Simulation summary

Compound, Symmetry, Case, expt., Method, Remark, Work function Φ [eV]
IrTi4Zr(100), "C2/m, #12", 4.0 Å film, -, r2SCAN meta-GGA, -, 3.8
Ta4NbMo5, P4/mmm, "(110) surface, 9.0 Å film", -, HSEsol, -, 4.8
AsO4Pd(110), "I4_1md, #109", 4.6 Å film, -, r2SCAN meta-GGA, -, 7.4
FeRh2Co, I-4m2, "(100) surface, 7.3 Å film", -, HSE06 hybrid DFT, doubtful, 4.3
Y3Co, Pnma, "(100) surface, 3.4 Å film", -, DFT (PBEsol), -, 2.8
LaNi2PSn, -, "thin (100)-oriented layer, about 11 Å thick (on the ordered crystal's own axes)", -, WC, -, 3.6
Mo3TaTi(110), "Fmm2, #42", 10.4 Å film, -, r2SCAN meta-GGA, -, 3.8
ZrTe2, R-3m, "sheet, 4 layers", -, DFT-LDA, doubtful, 5.2
CeCoGe3(100), "I4mm, #107", 6.4 Å film, -, optPBE-vdW, -, 4.2
FeTa5(101), "P4/mmm, #123", 9.1 Å film, -, r²SCAN+rVV10, -, 3.8
Al4CuNiRu2(100), "I4mm, #107", 8.0 Å film, -, HSE06 hybrid DFT, -, 5.0
VW(100), "P4/nmm, #129", 9.2 Å film, -, HSE06 hybrid DFT, -, 4.0
Rh, R-3m, "(0001) surface, 4.4 Å film", Rh (Fm-3m): work function = 4.98 eV (thermionic emission), r2SCAN meta-GGA, -, 5.2
CuHfPdPt(100), "I-4m2, #119", 7.9 Å film, -, r2SCAN meta-GGA, -, 4.5
As2BaIr2(100), "I4/mmm, #139", 8.1 Å film, -, optB88-vdW, doubtful, 3.2
AlPdZr2, -, "thin (110)-oriented layer, about 11 Å thick, with Ga for the outermost Al", -, HSE06 hybrid DFT, -, 3.8
Sc4RhInGa2, R-3m, "(10-10) surface, 5.5 Å film", -, r2SCAN meta-GGA, -, 3.5
CaNiIn2, -, "(001) film, about 8 Å thick, with Al for the outermost In", -, HSE06 hybrid DFT, -, 4.0
FeGa6Y2(111), "Fm-3m, #225", 9.9 Å film, -, HSE06 hybrid DFT, -, 4.3
GeVY(100), "P4/nmm, #129", 5.8 Å film, -, DFT (PBEsol), -, 3.6
O2Ru(001), "C2/m, #12", 10.8 Å film, O2Ru (P42/mnm): work function = 4.8 eV, TM, -, 5.4
GePdPt(100), "I-4m2, #119", 7.9 Å film, -, DFT (PBEsol), -, 5.0
NiZn3Zr4(110), "P4/mmm, #123", 4.6 Å film, -, HSE06 hybrid DFT, -, 3.8
AuFe2Rh, -, "thin (100)-oriented layer, about 8 Å thick ({110} on the underlying tetragonal axes)", -, TM, -, 4.8
Al5Ni2(001), "C2/c, #15", 16.5 Å film, -, HSE06 hybrid DFT, -, 4.4
Bi2In6Ni(10-10), "P-62m, #189", 13.8 Å film, -, HISS, -, 4.3
AsSU(100), "P4/nmm, #129", 9.5 Å film, -, DFT (PBEsol), -, 3.7
RuTiV2(110), "F-43m, #216", 10.6 Å film, -, r2SCAN meta-GGA, -, 4.5
AgCa2N(110), "Cmcm, #63", 10.4 Å film, -, DFT-LDA, -, 2.8
In2Nb5(100), "C2/m, #12", 9.9 Å film, -, r2SCAN meta-GGA, -, 3.7
Ag5Al6(001), "C2/m, #12", 13.3 Å film, -, HSE06 hybrid DFT, -, 4.4
D024 TiPt3, P63/mmc, "(0001) surface, 11.2 Å film", "TiPt3 (Pm-3m): work function = 5.02 eV (single crystal, (111) face, ultraviolet photoelectron spectroscopy)", HSE06 hybrid DFT, -, 5.3